Computed values

According to HSE12s, MgZn4Se5 in I-4 has a calculated band gap of 2.83 eV.

According to SG4, ordered Ge0.4Sn0.6 in R3m, rhombohedral (+4.5% biaxial strain parallel to (0001)) has a calculated band gap of 0.00 eV.

According to DFT-HSE06, chalcopyrite silver aluminium selenide in I-42d, tetragonal (at 1 GPa) has a calculated band gap of 2.36 eV. Measurements on AgAlSe2 (I-42d) at ambient pressure find a band gap of 2.55 eV.

According to HISS+SOC, TiNbAu in P4/nmm has a calculated band gap of 0.00 eV.

At the DFT-HSE06 level, TeO3 in R-3c shows a calculated band gap of 2.93 eV. Experiment gives TeO3 (R-3c) a band gap of 3.25 eV (VF3-type rhombohedral (phase I, beta-TeO3), powder).

According to AM05, Cu2IrGa in P4/mmm, tetragonal has a calculated band gap of 0.00 eV.

At the DFT-PBEsol level, MgPb2SnS4 in C2/m, monoclinic (constrained to the MgPb2SnSe4 lattice) shows a calculated band gap of 0.67 eV.

According to TASK, PbGe in P3m1, trigonal (constrained to the SnGe lattice) has a calculated band gap of 0.00 eV.

At the DFT-HSE06 level, SnGe2N4 in Imma (+0.5% biaxial strain in the (010) plane) shows a calculated band gap of 2.01 eV.

At the PBEsol+D3(BJ) level, wurtzite beryllium telluride (+0.75% biaxial strain parallel to (11-20)) shows a calculated band gap of 2.82 eV. As measured, unstrained BeTe (F-43m) has a band gap of 2.8 eV.

According to DFT (LDA), Mg2CdHgZn2Te6 in P2 (remark: doubtful: the cell isn't fully relaxed) has a calculated band gap of 0.37 eV.

According to DFT-HSE06, MoCo in P4/mmm, tetragonal (-2% biaxial strain parallel to (001)) has a calculated band gap of 0.00 eV.

At the DFT-HSE06 level, manganese metasilicate in R-3, rhombohedral (biaxially strained by +1.6% in the (0001) plane, cell otherwise fixed) shows a calculated band gap of 5.07 eV.

According to DD-PBE0, ordered Ge0.5Si0.5O2 in P2221, orthorhombic (constrained to the SnSiO4 lattice) has a calculated band gap of 8.62 eV.

At the DFT-HSE06 level, BeCdZn2S4 in I-42m, tetragonal shows a calculated band gap of 3.45 eV.

According to DFT-HSE06, Al2InGa2As5 in Cm, monoclinic (biaxially strained by +2.4% in the (010) plane, cell otherwise fixed) has a calculated band gap of 1.08 eV.